Calculated properties

According to r²SCAN, Li4TiS4 (I-42m) has a mean atomic volume of 20.5 Å^3/atom. According to HSE06, HfZrAl (Pm) has a mean atomic volume of 20.8 Å^3/atom. At the rMS-RPBEl level, Al2B3N5 (I-4m2) shows a mean atomic volume of 7.7 Å^3/atom. At the WC level, Na2AlGaS4 (I-42m) shows a mean atomic volume of 19.6 Å^3/atom. At the rev-vdW-DF2 level, Li3Cl2At (Imm2) (biaxially strained by -1.2% in the (001) plane) shows a mean atomic volume of 24.7 Å^3/atom. According to PBEsol, Cu5Ag (P-6m2) has a mean atomic volume of 12.4 Å^3/atom. At the PBEsol level, LaCO (C2/m) shows a mean atomic volume of 16.8 Å^3/atom. At the HSE06+D3(BJ) level, ScSbSeTe2 (C2/m) shows a mean atomic volume of 27.9 Å^3/atom. According to LAK, CGe3 (P-4m2) has a mean atomic volume of 17.9 Å^3/atom. At the GFN1-xTB (tight binding) level, rock-salt PbTe (Fm-3m) (+3.6% uniaxial strain along [111]) shows a mean atomic volume of 30.3 Å^3/atom. Measurements on unstrained PbTe (Fm-3m) find a volume of 33.61 Å³/atom (298 K, diffraction). According to HSE06+D3, H3SBr (R3m) has a mean atomic volume of 15.8 Å^3/atom. According to r2SCAN-L, ordered Al0.75Ga0.25P0.5As0.5 (Amm2) has a mean atomic volume of 21.5 Å^3/atom. According to MS-PBEl, TiAuAl2 (P4/mmm) has a mean atomic volume of 15.8 Å^3/atom. At the PBEsol level, Cs2NaCdF6 (Fm-3m) (at 4 GPa) shows a mean atomic volume of 16.2 Å^3/atom. According to PET-OMAD-S (machine-learned potential), Ta4TiW5 (P4/mmm) has a mean atomic volume of 16.3 Å^3/atom. According to optB88-vdW, Sn3MgO4 (Amm2) has a mean atomic volume of 18.1 Å^3/atom.